PET-OMAD-S+D3(BJ) (machine-learned potential) gives rhombohedral GaBP₂ (R3m) (+2% (0001) biaxial strain) a volume of 16 Å³ per atom. r2SCAN+SOC predicts that rhombohedral Li₂TlAsI₆ (R3̄) has a volume of 38 Å³ per atom. CHGNet 0.3.0+D3(BJ) (machine-learned potential) gives 3R-MoSe₂ (+1.2% (0001) biaxial strain) a volume of 20 Å³ per atom. MS-PBEl predicts that tetragonal Zr₂PdBi₃ (P4̄m2) has a volume of 24 Å³ per atom. DFT-PBEsol predicts that tetragonal SrSnSe₂ (P4/mmm) has a volume of 28 Å³ per atom. DFT-HSE06 gives Ga4B2As3Sb3 (P3m1) (+1% biaxial strain in the (0001) plane) a volume of 23 Å³ per atom. DFT (LDA) gives tetragonal Nb₂S (P4/nmm) (uniaxial strain ∥ [110]: +2%) a volume of 16 Å³ per atom. Experiment gives unstrained ZnS (10-layer polytype, P63mc) a volume of 19.76 Å³/atom (diffraction). Stillinger-Weber (force field) predicts that 10H-ZnS (P6₃mc) (-0.8% (0001) biaxial strain) has a volume of 20 Å³ per atom. PBEsol+D3(BJ) predicts that rhombohedral GeBiTe₃ (R3̄) has a volume of 30 Å³ per atom. DFT-PBEsol gives tetragonal CaGa₂SiN₄ (I4̄2m) (under an applied pressure of 12 GPa) a volume of 11 Å³ per atom. In the lab, BaAgP (P63/mmc) shows a volume of 25.76 Å³/atom (diffraction). PET-MAD-S 1.6 (machine-learned potential) gives hexagonal BaAgP (P6̄m2) a volume of 26 Å³ per atom. In the lab, ZnNi (Pm-3m) shows a volume of 12.30 Å³/atom (diffraction). DFT-r2SCAN predicts that rhombohedral ZnNi (R3̄m) has a volume of 12 Å³ per atom. DFT-r2SCAN gives InGa3As4 (Pmm2) (+1% biaxial strain in the (010) plane) a volume of 24 Å³ per atom. DFT-PBEsol gives GaAl3N4 (P3m1) (at 5 GPa) a volume of 10 Å³ per atom. WC gives tetragonal CaGeN (P4/nmm) a volume of 16 Å³ per atom. DFT-r2SCAN gives orthorhombic InPb (Fddd) a volume of 29 Å³ per atom.